- monoclinic ordered PtGe0.25Si0.75 (space group Cm), applied [100]–[001] shear of +6.75%: GGA-PBEsol mean density of states in a window of roughly ±0.4 eV centred on EF 0.253 states/eV per atom, strain energy per atom 21.08 meV per atom, shearing stress 6.488 GPa
- orthorhombic MgPbS2 (space group Pmmn), under uniaxial strain of +1% in the [100] direction: GGA-PBEsol minimum optical phonon frequency ω_min at the Γ point (imaginary modes negative) -71.71 cm⁻¹, relative permittivity εr (electronic contribution, averaged over directions) 9.605, polarization-averaged long-wavelength refractive index 3.099
- trigonal Zr3SSe5 (space group P3m1): GW (G₀W₀@PBE) calculated band gap Eg 0.9 eV
- In4GaAlN6 (space group Cm), +2% uniaxial strain along [001], other dimensions held: GGA-PBEsol mean NN distance 2.045 Å, minimum first-shell distance around N 1.933 Å, d_max from N to its first coordination shell 2.190 Å
- rhombohedral MgZnGe2O6 (space group R3), under biaxial strain of -2% in the (0001) plane: GGA-PBEsol strain energy per atom 12.07 meV per atom, average in-plane stress (tensile positive) -9.536 GPa
- PbWS3Se (space group P3m1): rev-vdW-DF2 calculated band gap Eg 0.0 eV
- rhombohedral ordered Sn0.25Si0.25Ge0.5 (space group R3m): GGA-PBE (remark: doubtful) mean density of states in a window of roughly ±0.2 eV centred on EF 0.053 states/eV per atom
- orthorhombic Ag6AlSb (space group Pmm2): PET-OMAD-S (machine-learned potential) G_VRH 30.40 GPa, Young's modulus (Voigt–Reuss–Hill average) 82.54 GPa
- cubic CaHg5 (space group F-43m): PBE+D3(BJ) (remark: doubtful) electronic density of states at the Fermi level N(EF) 0.549 states/eV per atom
- orthorhombic NaNbO3 (space group Amm2): DFT-LDA enthalpy of formation -2.9 eV/atom; vs experimental value: NaNbO3 (orthorhombic perovskite, Pbcm): formation enthalpy -1299 kJ/mol, or -2.692 eV/atom (powder, 298 K, oxide melt solution calorimetry with thermochemical cycle)
- MgZnSe2 (space group Pmn21): SevenNet-0+D3(BJ) (machine-learned potential) B0 55 GPa
- trigonal VSnTe4 (space group P3m1), moments aligned ferromagnetically: LDA (VWN) mean density of states in a window of roughly ±0.4 eV centred on EF 0.793 states/eV per atom, spin polarization near the Fermi level 43.17 %, highest spin moment of any atom 1.510 Bohr magnetons
- SnHfS4, free-standing 2D crystal: HSE06@PBE electron affinity χ 5.9 eV
- GeSb2STe3, free-standing 2D crystal: GLLB-SC (remark: doubtful: the k-points may have missed a band edge, or a crossing of bands) directionally averaged hole effective mass (harmonic mean) 0.270 m_0
- orthorhombic LiO3Cl (space group Pnma): GGA-PBEsol (remark: without LO-TO splitting) ω_max(Γ) 965 cm⁻¹
- tetragonal Cd2ZnN2 (space group I4/mmm): r²SCAN mean density of states in a window of roughly ±0.2 eV centred on EF 0.079 states/eV per atom
- hexagonal close-packed Y: MACE-MPA-0 (machine-learned potential) V/N 32 Å³/atom; vs experimental value: volume 33.01 Å³/atom (diffraction)
- rhombohedral Sc3Y2N5 (space group R-3m): PET-OMat-S (machine-learned potential) V/N 13 Å³/atom
- orthorhombic Cs2TaNbO6 (space group Pmm2): r²SCAN V/N 18 Å³/atom
- TaSiC2 (space group P3m1), P3m1 order with 38% unlike pairs: TPSS (remark: doubtful: it includes the strain energy of another functional's geometry) enthalpy of formation 0.0 eV/atom
- cubic Li3Cd (space group Fm-3m): PET-MAD-S 1.6 (machine-learned potential) minimum optical phonon frequency ω_min at the Γ point (imaginary modes negative) 183.9 cm⁻¹
- hexagonal Ni2P: r²SCAN mean density of states in a window of roughly ±0.2 eV centred on EF 0.559 states/eV per atom
- cubic LiHgCl3 (space group Pm-3m): r²SCAN V/N 29 Å³/atom
- TiPtS2Se2, free-standing 2D crystal: GGA-PBEsol (remark: doubtful) electron affinity χ 4.7 eV